First-principles data

Formula & Space group & Method & Volume per atom [A^3/atom] & observed \\
\hline
rhombohedral CsSO$_3$F (cesium fluorosulfonate) & R3m, rhombohedral & DFT-HSE06 & 21.8 & - \\
K3NiMn2O6 & C2/m & r2SCAN+U+rVV10 & 12.4 & - \\
rhombohedral NaSnF$_3$ (sodium tin trifluoride) & R3m, rhombohedral & DFT-r2SCAN & 17.6 & - \\
cubic Li$_3$AlN$_2$ (lithium aluminum nitride) & Pn-3m, cubic & DFT-r2SCAN & 8.3 & Li3AlN2 (Ia-3): volume = 8.87 Å³/atom (diffraction) \\
monoclinic Na$_6$C$_4$N$_4$ & C2/m, monoclinic & DFT-r2SCAN & 13.6 & - \\
LiFeO2 & C2/m & r2SCAN+U & 9.1 & - \\
As & Pmmn & DFT-r2SCAN & 23.9 & As (R-3m): volume = 21.52 Å³/atom (299 K, diffraction) \\
monoclinic YKP$_2$S$_6$ & P2$_1$, monoclinic & DFT-r2SCAN & 24.1 & - \\
β-lithium metatitanate & C2/c, monoclinic & r2SCANh & 8.7 & volume = 8.86 Å³/atom (diffraction) \\
tetragonal CsFeCl$_4$ (caesium tetrachloroferrate(III)) & I4$_1$/a, tetragonal & DFT-PBE & 37.0 & CsFeCl4 (Pnma): volume = 32.85 Å³/atom (diffraction) \\
Pt4AlSi & P21/m & DFT-r2SCAN & 14.6 & - \\
rhombohedral V$_3$Fe$_2$CoO$_8$ & R-3m, rhombohedral & DFT-r2SCAN & 10.4 & - \\
tetragonal AcTlTe$_2$ & P4/mmm, tetragonal & r2SCAN+rVV10 & 34.5 & - \\
cubic Ni$_4$YCe & F-43m, cubic & DFT-r2SCAN & 15.1 & - \\
full-Heusler GaVCo$_2$ & - & DFT-PBE & 12.0 & volume = 12.08 Å³/atom (diffraction) \\
hexagonal PtPdNi$_6$ & P-6m2, hexagonal & DFT-PBE & 12.2 & - \\
Sc2O2Se & P-3m1 & DFT-r2SCAN & 14.3 & - \\
triclinic RuK$_2$CsO$_4$ & P-1, triclinic & DFT-r2SCAN & 18.8 & - \\
tetragonal Au$_2$HgO$_4$ & I4$_1$/a, tetragonal & r2SCAN+D4 & 13.1 & - \\
ilmenite SnTiO$_3$ & - & r2SCANh & 16.1 & - \\
RbBi2BrF6 & C2/m & r2SCAN+rVV10 & 17.8 & - \\
triclinic K$_3$Co$_2$O$_7$P & P1, triclinic & DFT-PBE & 17.0 & - \\
tetragonal Ga$_8$CoSc$_2$ & P4/mmm, tetragonal & DFT-r2SCAN & 16.1 & - \\
SiHS & P21/c & DFT-r2SCAN & 19.0 & - \\
monoclinic BeSO$_4$ (anhydrous beryllium sulfate) & Pc, monoclinic & PBE0 & 11.9 & BeSO4 (I-4): volume = 11.59 Å³/atom (diffraction) \\
Ba2Mg3As2Te2 & P2/m & r2SCAN+rVV10 & 31.9 & - \\
tetragonal VAl$_2$O$_4$ & P4$_1$22, tetragonal & DFT-r2SCAN & 9.5 & - \\
tetragonal Bi$_2$TlO$_4$I & P4/mmm, tetragonal & optB86b-vdW & 18.6 & - \\
rhombohedral Ti$_4$Au$_2$HgN$_3$ & R-3m, rhombohedral & DFT-r2SCAN & 13.1 & - \\
triclinic PdS$_2$Br$_6$ & P-1, triclinic & r2SCAN+rVV10 & 28.3 & - \\
orthorhombic PtIrKB$_2$ & Fdd2, orthorhombic & DFT-PBE & 15.6 & - \\
tetragonal TiNF (titanium nitride fluoride) & I4$_1$md, tetragonal & DFT-HSE06 & 12.4 & - \\